r2SCAN meta-GGA run on (100) intermetallic TiRuAgAl surface in I-4m2, 3.7 Å thick layer finished: calculated electronic band gap = 0.00 eV
HSE06 hybrid DFT run on (100) intermetallic V2Ni3 surface in Cmcm, 19.0 Å thick layer finished: calculated electronic band gap = 0.00 eV
HSEsol run on Ca4GeS5, slab model of the (100) surface, slab thickness of about 9 Å, indexed in the ordered cell, Ca atoms nearest the surface replaced with Cd finished: calculated electronic band gap = 1.95 eV
r2SCAN meta-GGA run on CaPb2Te3 in Immm, (010) surface, 12.8 Å film finished: calculated electronic band gap = 1.66 eV
HSE03 run on (100) intermetallic TaGa2Al surface in I4/mmm, 3.8 Å thick layer finished: calculated electronic band gap = 0.00 eV
HSE06 hybrid DFT run on yttrium tungsten oxide YWO4 in C2/c finished: calculated electronic band gap = 0.00 eV
HSE06 hybrid DFT run on CsAgBr2, (100) film, about 10 Å thick finished: calculated electronic band gap = 3.41 eV
vdW-DF-cx run on cadmium zinc telluride CdZn4Te5 in Cm, (010) surface, 6.5 Å thick layer finished: calculated electronic band gap = 1.92 eV
HSE03 run on indium gallium aluminum antimonide InGaAl3Sb5 in Cm, (010) surface, 4.4 Å thick layer finished: calculated electronic band gap = 1.75 eV
GW (G0W0 from r2SCAN) run on MgZnO2 in Pmma finished: calculated electronic band gap = 4.89 eV; vs experimental value: MgZnO2 (alloy, P63mc): band gap 4.5 eV (film)
PBEsol+DMFT run on intermetallic Ti2Cu3Al in P63/mmc finished: calculated electronic band gap = 0.00 eV
HISS run on intermetallic Mo2RhNi in Pmmm finished: calculated electronic band gap = 0.00 eV
WC run on Zr2Ru3NiSi2Ge in Amm2 finished: calculated electronic band gap = 0.00 eV
r2SCAN-L run on intermetallic Ti5Pd in P2/m finished: calculated electronic band gap = 0.00 eV
DFT-LDA run on strontium iridium copper silicide Sr2Ir2CuSi3 in Amm2, (010) surface, 6.3 Å thick layer finished: calculated electronic band gap = 0.00 eV
HSE06+D3 run on CaOCl in C2/m finished: calculated electronic band gap = 5.16 eV
HSE06 hybrid DFT run on Y6CuSe3S2 in C2/m, (010) surface, 5.9 Å film finished: calculated electronic band gap = 0.00 eV
HISS+SOC run on (100) Cs2SnCl3Br surface in I4mm, 13.7 Å thick layer finished: calculated electronic band gap = 2.72 eV
HSE06 hybrid DFT run on (101) intermetallic PtIn2 surface in I4/mcm, 10.6 Å thick layer finished: calculated electronic band gap = 0.00 eV
HSE12 run on (100) intermetallic SrCo2Ga5 surface in Immm, 4.0 Å thick layer finished: calculated electronic band gap = 0.00 eV
HSE06 hybrid DFT run on (010) intermetallic Sr2Pt2InSn3 surface in Cm, 11.1 Å thick layer finished: calculated electronic band gap = 0.00 eV
HSE06 hybrid DFT run on (010) Sn2STe surface in Pmc21, 13.8 Å thick layer (remark: doubtful: the cells may differ in a second way, such as a distortion that only some of them made, so their differences needn't come from the stated change) finished: calculated electronic band gap = 0.87 eV
r2SCAN meta-GGA run on intermetallic YAuCuIn, slab model of the (110) surface, ~10 Å thick, outermost Au replaced by Cd finished: calculated electronic band gap = 0.00 eV
HISS run on (11-20) GaAl3N2P2 surface in P3m1, 8.7 Å thick layer finished: calculated electronic band gap = 2.33 eV
HSE06 hybrid DFT run on (110) intermetallic WPd3Cu2 surface in P4/mmm, 7.8 Å thick layer finished: calculated electronic band gap = 0.00 eV
TASK run on (001) AcBr2I surface in Cmcm, 9.5 Å thick layer finished: calculated electronic band gap = 4.95 eV
HSE06 hybrid DFT run on Mg2Cd2HgSeTe4 in Cm finished: calculated electronic band gap = 1.61 eV
r2SCAN meta-GGA run on Ce2AuP2O in C2/m finished: calculated electronic band gap = 0.00 eV
DFT (PBEsol) run on (10-10) intermetallic CeCuAl surface in P-62m, 5.9 Å thick layer finished: calculated electronic band gap = 0.00 eV
DFT (PBEsol) run on Hf2N2Se in Immm finished: calculated electronic band gap = 1.83 eV
rMGGAC run on H2CoO2 in P-3m1, sheet, 3 layers finished: calculated electronic band gap = 0.00 eV
HSE06 hybrid DFT run on MgLuNO in P4/mmm finished: calculated electronic band gap = 2.11 eV